Task: estimate the LDA result for beta-InSe.
Answer: calculated band gap E_g 0.1 eV
When it is measured, the band gap is 1.34 eV (as the energy of the lowest free exciton, at 17 K, by optical absorption, on a single crystal).

Task: estimate the AM05 result for Cd₃MgO₄ in Cmc2₁.
Answer: m_h* (harmonic average over directions) 0.442 mₑ

Q: What does GGA-PBE give for Cd₂BaSb₂(112̄0) surface in P3̄m1 (7.3 Å film)?
A: The valence band maximum below the vacuum level is 3.8 eV.

Q: What does GGA-PBE give for a neutral platinum vacancy in PdPtGe₂ in Pmn2₁ (32-atom cell)?
A: The average DOS within approximately ±0.4 eV of the Fermi level is 0.304 states/eV per atom.

Q: What does PET-OMAD-S (machine-learned potential) give for Al₂Ga₂Sb₃As(112̄0) surface in R3m (6.5 Å film)?
A: The γ_surf is 0.6 J/m².

Q: What does PET-OMAD-S (machine-learned potential) give for aluminum on the tin site (site 2 of 3) in Sn₃Ge₃N₈ in Pm (1 in 6)?
A: The ΔE_sub is -2.5 eV.

Q: What does LDA give for a sheet of NbWTe4 in Cm (1 layer)?
A: The calculated band gap E_g is 0.0 eV.

Task: estimate the GGA-PBEsol result for WAs2 in C2/m.
Answer: average DOS within approximately ±0.2 eV of the Fermi level 0.390 states/eV per atom

Task: estimate the HSE06 result for montroydite (HgO) in Pnma.
Answer: calculated largest energy gap near the Fermi level 2.446 eV and calculated energy gap between occupied and unoccupied states 2.446 eV
Measurements on it find a band gap of 2.2 eV (at an unstated temperature).

Q: What does GGA-PBEsol give for Ca₅Ba₂(100) surface in C2/m (13.1 Å film)?
A: The average nearest-neighbor distance ⟨d_NN⟩ is 3.816 Å, the slab thickness between the outermost nuclei is 11.49 Å and the smallest interatomic separation is 3.694 Å.

Task: estimate the GGA-PBEsol result for a (100)-oriented slab of WNbGe₂Si₂ (about 12 Å thick (on the ordered crystal's own axes)).
Answer: WF 4.3 eV

Task: estimate the HSEsol result for TiZrO₄ in I4̄m2.
Answer: calculated band gap E_g 3.7 eV
Measurements on TiZrO4 (alloy, Pbcn) find a band gap of 3.65 eV (diffuse reflectance at room temperature).

Task: estimate the r²SCAN result for a neutral lattice vacancy in hexagonal close-packed Ru (36-atom cell).
Answer: average outward relaxation of the first-neighbor shell around the defect -0.002 Å and greatest distance moved by any host atom 0.026 Å

Task: estimate the PBEsol+D3(BJ) result for wurtzite AlN(101̄0) surface in P6₃mc (8.1 Å film).
Answer: CBM depth below vacuum 3.1 eV
Experimentally, AlN (P63mc) has an electron affinity of 1.9 eV.

Q: What does GGA-PBE give for VZrTe₈ in P422?
A: The heat of formation is -0.4 eV atom⁻¹.

Task: estimate the GGA-PBEsol result for a free-standing 2D crystal of FeSe in P4/nmm (3 layers) (remark: doubtful).
Answer: average DOS within approximately ±0.2 eV of the Fermi level 0.742 states/eV per atom

Task: estimate the r²SCAN+D3(BJ) result for niobium on the hafnium site (site 3 of 4) in Hf₄S₂Se₃Te₃ in P3m1 (1 in 12) (remark: doubtful).
Answer: average DOS within approximately ±0.4 eV of the Fermi level 0.202 states/eV per atom

Q: What does SCAN give for ZnCdMg₂O₄(112̄0) surface in P3m1 (8.4 Å film) (remark: doubtful: it includes the strain energy of another functional's geometry)?
A: The γ_surf is 1.1 J/m².

Q: What does r²SCAN give for substitutional platinum in Co in Fm3̄m (1 in 27) (remark: doubtful: it includes the strain energy of another functional's geometry)?
A: The ΔE_sub is 0.0 eV.

Task: estimate the r²SCAN result for NiAsSe in P2₁3 (remark: doubtful: it includes the strain energy of another functional's geometry).
Answer: heat of formation -0.3 eV atom⁻¹

Task: estimate the GGA-PBE result for C₃Si₅(112̄0) surface in R3m (7.9 Å film).
Answer: γ_surf 1.4 J/m²

Task: estimate the GGA-PBEsol result for NbTaP₂(110) surface in Pmm2 (3.5 Å film).
Answer: calculated band gap E_g 0.0 eV

Task: estimate the HSE06@PBE result for a sheet of WSSe in R3m (1 layer).
Answer: calculated band gap E_g 2.4 eV
When WSSe (R3m) is measured, the optical gap is 1.77 eV (film, 1 layer, 295 K, micro-photoluminescence peak).

Task: estimate the r²SCAN result for Cl substituting for Te (site 2 of 5) in SnGeSb2Te5 in Cm (1 in 20).
Answer: ΔE_sub -1.0 eV